Computed values

Task: estimate the DFT (PBE) result for monoclinic GaLa2MnO6 in P21/c, No. 14.
Answer: volume 12.5 Å³ per atom

Task: estimate the r²SCAN+D4 result for tetragonal Cl6IP in P-421m, No. 113.
Answer: volume 30.9 Å³ per atom

Q: What does r2SCAN meta-GGA give for Re2OsC in P-6m2?
A: The volume is 12.2 Å³ per atom.

Task: estimate the r2SCAN meta-GGA result for orthorhombic B6Eu3Rh8 in Fmmm, No. 69.
Answer: volume 13.7 Å³ per atom
As measured, it has a volume of 13.71 Å³/atom (diffraction).

Q: What does r²SCAN+U give for Cr2OF3 in C2?
A: The volume is 11.6 Å³ per atom.

Q: What does r2SCAN meta-GGA give for hexagonal CrS in P63/mmc, No. 194?
A: The volume is 16.0 Å³ per atom.
In the lab, CrS (P63/mmc) shows a volume of 14.81 Å³/atom (diffraction).

Task: estimate the r²SCAN+rVV10 result for rhombohedral CCuNO in R3m, No. 160.
Answer: volume 12.3 Å³ per atom

Task: estimate the r²SCAN+D4 result for monoclinic I2NbSe2 in C2/m, No. 12.
Answer: volume 30.9 Å³ per atom

Task: estimate the r²SCAN+rVV10 result for triclinic NaI·2H2O in P-1, No. 2.
Answer: volume 14.8 Å³ per atom
In the lab, it shows a volume of 15.19 Å³/atom (100 K, diffraction).

Q: What does r2SCAN meta-GGA give for Cs2Pd3S4 in Fmmm?
A: The volume is 27.0 Å³ per atom.
In experiments on Cs2Pd3S4 (C2/m), the volume is 25.94 Å³/atom (diffraction).

Q: What does r²SCAN+U give for tetragonal BrHOV in I41md, No. 109?
A: The volume is 15.4 Å³ per atom.

Q: What does r2SCAN meta-GGA give for orthorhombic Co3K2S4 in Ibam, No. 72?
A: The volume is 21.5 Å³ per atom.